DFT results

tetragonal Hg3Au2S4 in I-42m
functional: HSE06
calculated least direct gap: 1.21 eV

cubic TaTl3Po4 in I-43m
functional: HSE06
calculated least direct gap: 1.68 eV

trigonal Ga3Al2As3Te3 in P31m
functional: HSE06
calculated least direct gap: 1.27 eV

LiBi2SbO6 in R3
functional: HSE06
calculated least direct gap: 4.48 eV

As3O4F in P1
functional: HSE06
calculated least direct gap: 4.80 eV

alpha-BaZr(PO4)2
functional: HSE06
calculated least direct gap: 6.22 eV
density: 3.81 g/cm³
energy above competing phases: -14 meV/atom

2H-LiNbS2 in P63/mmc
functional: PBE
calculated least direct gap: 1.56 eV

orthorhombic Li2ZnB2O5 in C2221
functional: HSE06
calculated least direct gap: 6.11 eV

LiScZrO4 in P21
functional: HSE06
calculated least direct gap: 5.96 eV

orthorhombic Cs2Cr3Se4 in Fmm2
functional: PBE
calculated least direct gap: 0.51 eV

Cu2S in Fm-3m
functional: HSE06
calculated least direct gap: 0.34 eV
measured: Cu2S (γ (chalcocite), P21/c): smallest direct gap = 1.7 eV (film, 300 K, transmission and reflection)

cubic CoSbS in P213
functional: r2SCAN
calculated least direct gap: 1.00 eV
measured: CoSbS (Pbca): band gap = 0.69 eV (polycrystal, Arrhenius slope of the intrinsic resistivity above 700 K)

triclinic CsHSO4 in P-1
functional: HSE06
calculated least direct gap: 7.43 eV

orthorhombic SrCaMgP2 in Cmc21
functional: HSE06
calculated least direct gap: 2.28 eV
density: 2.81 g/cm³

hexagonal K2RuO4 in P-62m
functional: HSE06
calculated least direct gap: 2.76 eV

Ag3BO3-II in R-3c
functional: HSE06
calculated least direct gap: 2.62 eV

tetragonal YbPO4 in I41/amd
functional: HSE06
calculated least direct gap: 4.69 eV

tetragonal PtBr2 in I41/a
functional: HSE06
calculated least direct gap: 2.58 eV

tetragonal CuNi2F6 in P42/mnm
functional: HSE06
calculated least direct gap: 4.08 eV

Li2BeSiO4 in Pc
functional: r2SCAN
calculated least direct gap: 7.18 eV

orthorhombic Fr2TaOF5 in Cmc21
functional: HSE06
calculated least direct gap: 6.76 eV

monoclinic KIO4 in P2/c
functional: HSE06
calculated least direct gap: 3.37 eV

orthorhombic Mn4As2Se in Cmcm
functional: r2SCAN
calculated least direct gap: 1.11 eV

monoclinic Tl2Hf2O5 in C2/m
functional: HSE06
calculated least direct gap: 3.21 eV
density: 7.97 g/cm³

AlN4Cl3 in C2/c
functional: r2SCAN+D4
calculated least direct gap: 4.82 eV

tetragonal PbCu2S2 in I4/mmm
functional: r2SCAN
calculated least direct gap: 0.39 eV

tetragonal CsMgBi in P4/nmm
functional: HSE06
calculated least direct gap: 1.23 eV

cubic Mg4O(SO4)3 in P-43m
functional: PBE
calculated least direct gap: 5.21 eV

LiAgSnF6 in P-31c
functional: r2SCAN
calculated least direct gap: 2.66 eV

orthorhombic BaAlSiH in Pmn21
functional: r2SCANh
calculated least direct gap: 1.59 eV
density: 3.80 g/cm³
energy above competing phases: 14 meV/atom

tetragonal GaO(OH) in I41md
functional: HSE06
calculated least direct gap: 4.83 eV
measured: GaO(OH) (Pnma): band gap = 5.27 eV (film)

cubic ArC6 in Im-3m
functional: PBE
calculated least direct gap: 4.07 eV